{"compound": "trigonal NaMgInCl6", "space_group": "P-31c", "method": "r²SCAN+rVV10 shifted to the HSE06 gap", "refractive index perpendicular to the c axis at 589 nm": 1.77, "index of refraction along c at a wavelength of 589 nm": 1.75}
{"compound": "rhombohedral Li8SbS6", "space_group": "R-3", "method": "r²SCAN shifted to the HSE06 gap", "refractive index perpendicular to the c axis at 589 nm": 2.55, "index of refraction along c at a wavelength of 589 nm": 2.51}
{"compound": "rhombohedral NiTi3V2(PO4)6", "space_group": "R3", "method": "r²SCAN+U shifted to the HSE06 gap", "refractive index perpendicular to the c axis at 589 nm": 1.90, "index of refraction along c at a wavelength of 589 nm": 0.67}
{"compound": "epsilon-ferric oxide", "measured": "Fe2O3 (R-3c): refractive index 2.78 (at 671 nm, along c); Fe2O3 (hematite, R-3c): refractive index 2.9 (at 759 nm, in the basal plane)", "method": "r²SCAN+U shifted to the HSE06 gap", "refractive index along the a axis at 589 nm": 2.42, "nb(589 nm)": 2.39, "index of refraction along c at a wavelength of 589 nm": 2.38}
{"compound": "monoclinic rubidium 2-thiobarbiturate", "space_group": "C2/m", "method": "r²SCAN shifted to the HSE06 gap", "principal refractive index at 589 nm (23° from a)": 1.55, "nb(589 nm)": 1.97, "refractive index at 589 nm at 13° to the c axis": 2.01}
{"compound": "monoclinic C14H16N2O2", "space_group": "P21", "method": "r²SCAN+rVV10 shifted to the HSE06 gap", "refractive index at 589 nm at 34° to the c axis": 1.61, "nb(589 nm)": 1.82, "principal refractive index at 589 nm (31° from a)": 1.83}
{"compound": "ZnGa2Cl6", "space_group": "C2/c", "method": "r²SCAN+rVV10 shifted to the HSE06 gap", "nb(589 nm)": 1.84, "principal refractive index at 589 nm (48° from a)": 1.86, "refractive index at 589 nm at 35° to the c axis": 1.89}
{"compound": "rhombohedral Cs3CePm3S8", "space_group": "R-3m", "method": "r²SCAN+rVV10 shifted to the HSE06 gap", "refractive index perpendicular to the c axis at 589 nm": 2.35, "index of refraction along c at a wavelength of 589 nm": 2.14}
{"compound": "monoclinic In3AsSe3", "space_group": "Cm", "method": "r²SCAN+rVV10 shifted to the HSE06 gap", "nb(589 nm)": 2.97, "refractive index at 589 nm at 17° to the c axis": 3.11, "principal refractive index at 589 nm (27° from a)": 3.15}
{"compound": "monoclinic dicalcium silicate", "space_group": "C2", "measured": "Ca2SiO4 (α, P63/mmc): refractive index 1.702 (at 589 nm, in the basal plane)", "method": "r²SCAN shifted to the HSE06 gap", "principal refractive index at 589 nm (26° from a)": 1.72, "nb(589 nm)": 1.73, "refractive index at 589 nm at 30° to the c axis": 1.74}
{"compound": "monoclinic Li4MnCr3(PO4)4", "space_group": "Pm", "method": "r²SCAN+U shifted to the HSE06 gap", "principal refractive index at 589 nm (17° from a)": 1.69, "refractive index at 589 nm at 18° to the c axis": 1.70, "nb(589 nm)": 1.70}
{"compound": "monoclinic La2BiRhO6", "space_group": "P21/c", "method": "r²SCAN shifted to the HSE06 gap", "refractive index approximately perpendicular to (001) at a wavelength of 589 nm": 2.57, "principal refractive index at 589 nm (7° from a)": 2.65, "nb(589 nm)": 2.69}
{"compound": "orthorhombic Zn2PdO4", "space_group": "Imma", "method": "r²SCAN shifted to the HSE06 gap", "refractive index along the a axis at 589 nm": 2.53, "nb(589 nm)": 2.66, "index of refraction along c at a wavelength of 589 nm": 2.62}
{"compound": "monoclinic GeN2I2", "space_group": "C2/m", "method": "r²SCAN+rVV10 shifted to the HSE06 gap", "refractive index n for 589 nm light polarised normal to (001)": 2.40, "nb(589 nm)": 2.65, "refractive index along the a axis at 589 nm": 2.68}
{"compound": "I-copper tungsten selenide", "method": "r²SCAN+rVV10 shifted to the HSE06 gap", "refractive index perpendicular to the c axis at 589 nm": 3.50, "index of refraction along c at a wavelength of 589 nm": 3.17}
{"compound": "CsScGeS3", "space_group": "P21/m", "method": "r²SCAN+rVV10 shifted to the HSE06 gap", "refractive index at 589 nm at 17° to the c axis": 2.49, "principal refractive index at 589 nm (41° from a)": 2.85, "nb(589 nm)": 3.35}
{"compound": "Ba2Sn", "space_group": "Pnma", "method": "r²SCAN shifted to the HSE06 gap", "refractive index along the a axis at 589 nm": 3.20, "nb(589 nm)": 3.12, "index of refraction along c at a wavelength of 589 nm": 2.94}
{"compound": "orthorhombic NaCd2GaF8", "space_group": "Cmmm", "method": "r²SCAN shifted to the HSE06 gap", "refractive index along the a axis at 589 nm": 1.46, "nb(589 nm)": 1.47, "index of refraction along c at a wavelength of 589 nm": 1.49}
{"compound": "monoclinic K3PrTb2Se6", "space_group": "C2/m", "method": "r²SCAN+rVV10 shifted to the HSE06 gap", "refractive index n for 589 nm light polarised normal to (001)": 2.32, "nb(589 nm)": 2.50, "refractive index along the a axis at 589 nm": 2.50}
{"compound": "tetragonal Sc2IrO6", "space_group": "P42/mnm", "method": "r²SCAN shifted to the HSE06 gap", "refractive index perpendicular to the c axis at 589 nm": 3.41, "index of refraction along c at a wavelength of 589 nm": 3.15}
{"compound": "orthorhombic Hg3PuO2F6", "space_group": "Cmmm", "method": "r²SCAN+rVV10 shifted to the HSE06 gap", "refractive index along the a axis at 589 nm": 1.96, "nb(589 nm)": 2.04, "index of refraction along c at a wavelength of 589 nm": 1.76}
{"compound": "tetragonal Rb3TlBr4", "space_group": "I4/mmm", "method": "r²SCAN+rVV10 shifted to the HSE06 gap", "refractive index perpendicular to the c axis at 589 nm": 1.81, "index of refraction along c at a wavelength of 589 nm": 1.79}
{"compound": "Rb3CeSm3S8", "space_group": "R-3m", "method": "r²SCAN+rVV10 shifted to the HSE06 gap", "refractive index perpendicular to the c axis at 589 nm": 2.35, "index of refraction along c at a wavelength of 589 nm": 2.11}
{"compound": "triclinic Li2Mn2OF6", "space_group": "P-1", "method": "r²SCAN+U shifted to the HSE06 gap", "refractive index at 589 nm at 27° to the c axis": 1.58, "principal refractive index at 589 nm (45° from a)": 1.68, "index of refraction at 589 nm along a principal axis tilted 35° from b": 1.73}
{"compound": "triclinic C17H15BF2N2O2", "space_group": "P-1", "method": "r²SCAN+rVV10 shifted to the HSE06 gap", "principal refractive index at 589 nm (22° from a)": 1.56, "refractive index at 589 nm at 14° to the c axis": 1.86, "index of refraction at 589 nm along a principal axis tilted 37° from b": 3.62}
{"compound": "tetragonal Sr8Bi5Cl", "space_group": "I-4", "method": "r²SCAN shifted to the HSE06 gap+SOC", "refractive index perpendicular to the c axis at 589 nm": 3.53, "index of refraction along c at a wavelength of 589 nm": 3.57}
{"compound": "ZnIn2SeS3", "space_group": "P1", "method": "r²SCAN+rVV10 shifted to the HSE06 gap", "refractive index at 589 nm at 50° to the c axis": 2.58, "principal refractive index at 589 nm (38° from a)": 2.61, "refractive index at 589 nm at 40° to the c axis": 2.64}
{"compound": "monoclinic C8H3BrO4Zn", "space_group": "P21/c", "method": "r²SCAN+rVV10 shifted to the HSE06 gap", "principal refractive index at 589 nm (33° from a)": 1.70, "nb(589 nm)": 1.89, "refractive index at 589 nm at 40° to the c axis": 2.07}
{"compound": "monoclinic KLiPbF4", "space_group": "P21/m", "method": "r²SCAN shifted to the HSE06 gap", "nb(589 nm)": 1.60, "refractive index n for 589 nm light polarised normal to (001)": 1.62, "refractive index along the a axis at 589 nm": 1.63}
{"compound": "tetragonal CaMgHgF6", "space_group": "P42nm", "method": "r²SCAN shifted to the HSE06 gap", "refractive index perpendicular to the c axis at 589 nm": 1.51, "index of refraction along c at a wavelength of 589 nm": 1.53}
{"compound": "rhombohedral Na2TlBiCl6", "space_group": "R3", "method": "r²SCAN+rVV10 shifted to the HSE06 gap", "refractive index perpendicular to the c axis at 589 nm": 1.96, "index of refraction along c at a wavelength of 589 nm": 1.94}
{"compound": "monoclinic HgAuSe", "space_group": "C2/m", "method": "r²SCAN+rVV10 shifted to the HSE06 gap", "nb(589 nm)": 3.39, "principal refractive index at 589 nm (56° from a)": 3.57, "refractive index at 589 nm at 34° to the c axis": 5.39}